First-principles data

crystal  symmetry  theory  calculated band gap [eV]  measured
orthorhombic Ni3Zr2P3  Pnma, orthorhombic  r²SCAN  0.0  -
chalcopyrite copper gallium sulfide  I-42d, tetragonal  DD-r2SCANH with spin-orbit coupling  2.3  band gap = 2.43 eV (chalcopyrite)
triclinic SnZnF4  P-1, triclinic  HSE06  4.5  -
Mg2Si2As3P  C2  HSE06  1.8  -
cubic strontium germanate  -  HSE06  2.1  band gap = 2.8 eV (cubic perovskite)
monoclinic Tl4GeS4  Cc, monoclinic  HSE06  2.3  Tl4GeS4 (phase not stated): band gap = 2.1 eV
monoclinic SbCl2F  P21/c, monoclinic  HSE06  4.7  -
orthorhombic AuAsS  Pca21, orthorhombic  HSE06  0.8  -